Calculated properties

When HfTiSe4 (space group P-4m2, tetragonal) (2 GPa) is calculated with GGA-PBEsol, the dilatation ΔV/V is -2.149 %.

When Mo2S3Se (space group P3m1, trigonal) is calculated with PBE0@PBE, the theoretical band gap is 1.8 eV. In the lab, Mo2S3Se (alloy, P63/mmc) shows an optical gap of 1.79 eV (1 layer, photoluminescence).